Calculated properties

In₄S₂Te₃Se in P1 by r²SCAN => calculated smallest direct gap 1.411 eV
NiAu₂Ga intermetallic in Pmmm by r²SCAN => formation energy 0.02 eV/atom
Mg₃CdO₄ (magnesium cadmium oxide) in P4̄3m by WC => lowest optical phonon at the zone centre (negative if imaginary) 133.9 cm⁻¹
Sn₃Ge (tin germanide) in C2/m by HISS => calculated band gap 0.00 eV
ZnHgTi2O6 in R3, +2.4% uniaxial strain along [0001], other dimensions held by LDA => energy relative to the unstrained cell 4.140 meV/atom, uniaxial stress, positive in tension 4.995 GPa
AgAlS₂ (silver aluminum sulfide) in P4₂/m by r2SCAN0 => calculated smallest direct gap 4.959 eV; vs lab value: AgAlS2 (I-42d): band gap = 3.19 eV (the energy of the direct band-edge exciton, at 300 K, by thermoreflectance spectroscopy, on a single crystal)
Li4HF3 in Pm-3m by LDA => formation energy -2.61 eV/atom
CrRh₄ intermetallic in I4/m by MGGAC => net magnetic moment 0.35 μB/atom
Mo₂Co₅NiAl₄ intermetallic in I4/mmm by r²SCAN => longitudinal speed of sound in a polycrystal 7.058 km/s, transverse speed of sound in a polycrystal 3.985 km/s, elastic Debye temperature 580.1 K
Ga₂Al₃As₃Sb₂ in Imm2 by MACE-MPA-0+D3(BJ) (machine-learned potential) => bulk modulus 69 GPa
Cs₂AuI (cesium gold iodide) in R3m by SCAN+rVV10 => mean electron effective mass 0.41 m_e
NaLiIn₂Te₄ (sodium lithium indium telluride) in I4̄ by PBEsol (remark: without LO-TO splitting) => highest zone-center phonon frequency 276 cm-1
Sc₅GaN₆ (scandium gallium nitride) in P2/m by HSE06 => calculated smallest direct gap 1.339 eV, hole mass (harmonic mean over directions) 0.395 m_e
Rb4HClBr2 in P2/m, -2% uniaxial strain along [001] by CHGNet 0.3.0+D3(BJ) (machine-learned potential) => energy relative to the unstrained cell 0.570 meV/atom, uniaxial stress, positive in tension -0.229 GPa
Mg₄SSeTe₂ in Cm by SevenNet-0 (machine-learned potential) => formation energy -1.08 eV/atom
Ga3B4As7 in R3m by PET-OMat-S (machine-learned potential) => bulk modulus 87 GPa
NaAg4I5 in I4/mmm by PET-OMat-S (machine-learned potential) => elastic constant C44 9.46 GPa, Poisson's ratio (Hill average) 0.342, longitudinal speed of sound in a polycrystal 2.622 km/s, transverse speed of sound in a polycrystal 1.285 km/s, elastic Debye temperature 138.2 K
Ir₂CuAl intermetallic in P4mm by r²SCAN => density 14.91 g/cm³, mean distance to the nearest neighbour 2.513 Å, lattice constant a 2.902 Å, lattice constant c 6.281 Å, mean distance from the Ir site to its 13 nearest neighbours 2.754 Å
CsNaI2 in P4/nmm by r²SCAN => volume 48.1 Å³/atom
BeHg₂Zn₂Te₅ (beryllium mercury zinc telluride) in R3m by DD-r2SCANH+SOC => calculated band gap 0.94 eV
LiAlI₄ (lithium aluminum iodide) in I4̄ by r²SCAN => density 3.646 g/cm³, mean distance to the nearest neighbour 2.594 Å, lattice constant a 6.527 Å, mean distance from the Li site to its 4 nearest neighbours 2.785 Å
NbVP (niobium vanadium phosphide) in P6̄2m by PBEsol => bulk modulus 234 GPa
Sc₂Cu₂Zn intermetallic in Immm by PBEsol => formation energy -0.28 eV/atom
PdAuIn₂ intermetallic in P3̄m1 by PBEsol => formation energy -0.35 eV/atom
In₄AsPSb₂ in I4̄, +2% uniaxial strain along [001] by r²SCAN => lowest optical phonon at the zone centre (negative if imaginary) 48.69 cm⁻¹
β-BeO, -0.5% uniaxial strain along [001] by HSE06 => calculated band gap 9.13 eV; vs lab value: unstrained BeO (wurtzite, P63mc): band gap = 10.6 eV
Rb2Ga2SeTe3 in C2 by r²SCAN => volume 36.2 Å³/atom
Mg3Pd4Al2 in P-3m1 by HSE06 => density of states within about 0.2 eV of the Fermi level 0.303 states/eV per atom
SrMgPd₂Zn₂ intermetallic in P3̄m1 by HSE06 => formation energy -0.61 eV/atom
Ga₃AlP₃Sb in R3m, on the lattice of Ga3AlAs3Sb by HSE06 => calculated smallest direct gap 0.445 eV
MgZn₃Se₃Te in R3m by HSE06 => formation energy -0.92 eV/atom
AlGaS2 in Cm by r2SCAN+D3(BJ) => calculated band gap 2.13 eV